Q: What does PBEsol give for a (11-20)-oriented surface of trigonal Al3CuNi (space group P3m1) (8.1 Å film)?
A: The computed band gap is 0.0 eV.

Task: estimate the rev-vdW-DF2 result for a P-on-Te substitution in trigonal MoTaSe3Te (space group P3m1) (1 in 4).
Answer: lattice parameter a 3.405 Å, c lattice constant 13.22 Å, average bond length at the dopant site (3 nearest neighbors) 2.444 Å and relative change in mean atomic volume -1.578 %

Task: estimate the r2SCAN result for a (100)-oriented surface of tetragonal Pd2GdP2 (space group I4/mmm) (4.1 Å film) (remark: doubtful).
Answer: mean density of states in a window of roughly ±0.2 eV centred on E_F 0.400 states/eV per atom and DOS spin polarization near E_F 10.59 %

Task: estimate the r2SCAN result for a (100)-oriented surface of tetragonal AlGa2PAs2 (space group I-4m2) (4.0 Å film).
Answer: electron affinity 3.7 eV

Task: estimate the LDA result for the (101) surface of RuCuAl4 (space group P4/mmm) (6.7 Å film).
Answer: workfunction 4.3 eV

Task: estimate the PW91 result for As substituting for Se in PdSe2 (space group Pa-3) (1 in 16) (remark: doubtful: it includes the strain energy of another functional's geometry).
Answer: substitution energy E_sub -0.2 eV

Q: What does PBEsol give for the (100) surface of Ge3Si (space group P-4m2) (9.9 Å film, hydrogen-capped)?
A: The slab thickness between the outermost non-H nuclei is 7.925 Å and the minimum pair distance r_min (H atoms omitted) is 2.392 Å.

Q: What does PBE give for a (11-20)-oriented surface of wurtzite ZnTe (4.4 Å film)?
A: The computed band gap is 2.7 eV.
As measured, ZnTe (P63mc) has an optical gap of 3.13 eV (nanostructure, 1.5 nm, (11-20) face, UV-Vis absorption).

Q: What does PBEsol give for a (001)-oriented surface of B33 NiZr (space group Cmcm) (10.1 Å film)?
A: The mean density of states in a window of roughly ±0.2 eV centred on E_F is 0.841 states/eV per atom.

Task: estimate the WC result for a (110)-oriented surface of delta-TiH2 (space group Fm-3m) (10.8 Å film).
Answer: mean density of states in a window of roughly ±0.2 eV centred on E_F 0.538 states/eV per atom

Q: What does revTPSS give for the neutral C vacancy in rhombohedral Hf2CN (space group R-3m) (28-atom cell, from the pure elements) (remark: doubtful: it includes the strain energy of another functional's geometry)?
A: The E_form is 2.3 eV.

Q: What does LDA give for neutral Li at an interstitial site in rutile-type SiO2 (24-atom cell, Si-rich) (remark: doubtful: it includes the strain energy of another functional's geometry)?
A: The E_form is 4.6 eV.

Task: estimate the PBE result for rhombohedral GaIn2AlO6 (space group R3) (remark: doubtful).
Answer: hole conductivity effective mass (directional harmonic mean) 1.654 m_e

Task: estimate the rigid-ion Morse (force field) result for tetragonal ZnMg3O4 (space group P4/mmm).
Answer: average volume per atom 9 Å³ per atom

Task: estimate the r2SCAN result for a (0001) slab of Ag (about 10 Å thick).
Answer: mean density of states in a window of roughly ±0.2 eV centred on E_F 0.281 states/eV per atom

Q: What does PBEsol give for monoclinic La2K2SiC3O12 (space group Pm) (remark: doubtful: the cell and its end members may not have kept one structure)?
A: The formation energy referenced to the Pmn21 phases of KLaC2O6 and KLaSi2O6 is 44.54 meV/atom.

Task: estimate the PET-OMAD-S (machine-learned potential) result for a 2D sheet of Sb4Se5S.
Answer: formation energy per atom -0.2 eV/atom

Task: estimate the LDA result for a (001)-oriented surface of body-centered tetragonal In (9.0 Å film) (remark: doubtful: it includes the strain energy of another functional's geometry).
Answer: surface energy 0.6 J/m2
In experiments on In (I4/mmm), the mean surface energy is 0.63 J/m² (generally measured just below the melting point).

Task: estimate the MACE-MPA-0 (machine-learned potential) result for TiO2 (space group P3221).
Answer: average volume per atom 20 Å³ per atom
When TiO2 (P42/mnm) is measured, the volume is 10.38 Å³/atom (diffraction).

Task: estimate the PBE result for a (100)-oriented surface of tetragonal Cd3F2Br4 (space group I4/mmm) (12.2 Å film).
Answer: computed band gap 1.8 eV

Q: What does r2SCAN+D3(BJ) give for a 2D sheet of monoclinic MoW2Nb2S10 (space group Cm) (2 layers)?
A: The mean density of states in a window of roughly ±0.2 eV centred on E_F is 0.329 states/eV per atom.

Task: estimate the PBE result for monoclinic Al6P3Sb2As (space group C2).
Answer: lattice parameter a 12.93 Å, b 5.770 Å and c lattice constant 8.185 Å

Task: estimate the rVV10 result for a Si-on-Sb substitution (site 2 of 2) in rhombohedral Ge3Sb2Se6 (space group R3m) (16.7% Si).
Answer: lattice parameter a 4.002 Å, c lattice constant 62.02 Å, average bond length at the dopant site (6 nearest neighbors) 2.845 Å and relative change in mean atomic volume -1.351 %

Task: estimate the PBEsol result for trigonal Nb3C2I (space group P-3m1).
Answer: mean density of states in a window of roughly ±0.4 eV centred on E_F 0.474 states/eV per atom